Computed values

HISS gives diiron silicide (P$\bar{3}$m1) (+1% equibiaxial strain in (0001)) (remark: doubtful) a V/N of 12.1 Å3/atom.
r²SCAN+D3(BJ) predicts that silicon monosulfide (Cmc2$_{1}$) has a V/N of 22.1 Å3/atom.
r²SCAN+SOC gives Mo$_{3}$W (Cmmm) a V/N of 15.7 Å3/atom.
r²SCAN+SOC predicts that Sc3InYN5 (Imm2) has a V/N of 12.3 Å3/atom.
GGA-PBEsol gives GeSiO$_{4}$ (Cmmm) (+0.8% equibiaxial strain in (010)) a V/N of 8.7 Å3/atom.
GGA-PBEsol predicts that TiMoSi4C6 (Pmm2) has a V/N of 11.1 Å3/atom.
BEEF-vdW predicts that Hg$_{2}$Br$_{3}$I (Cm) has a V/N of 42.2 Å3/atom.
GFN1-xTB (tight binding) predicts that WSi$_{3}$C$_{4}$ (Amm2) (-4.5% equibiaxial strain in (001)) has a V/N of 11.4 Å3/atom.
GGA-PBEsol predicts that PtCdAgZn (P4mm) has a V/N of 16.3 Å3/atom.
GGA-PBEsol predicts that Ga$_{3}$In$_{2}$SbAs$_{4}$ (R3m) has a V/N of 26.0 Å3/atom.
r²SCAN predicts that BeGePAs (I212121) has a V/N of 18.6 Å3/atom.
BEEF-vdW gives Hf6Al3CN2 (C2/m) a V/N of 16.1 Å3/atom.
HSEsol predicts that Sc2RuP (Amm2) has a V/N of 17.0 Å3/atom.
MACE-MPA-0 (machine-learned potential) predicts that Cd$_{3}$ZnSTe$_{3}$ (P3m1) has a V/N of 32.6 Å3/atom.
Measurements on CdLa (Pm-3m) find a volume of 29.66 Å³/atom (diffraction). optB88-vdW predicts that CsCl-type CdLa (Pm$\bar{3}$m) has a V/N of 30.0 Å3/atom.
rVV10 predicts that NbSn$_{3}$S$_{2}$Se$_{3}$ (P3m1) has a V/N of 25.3 Å3/atom.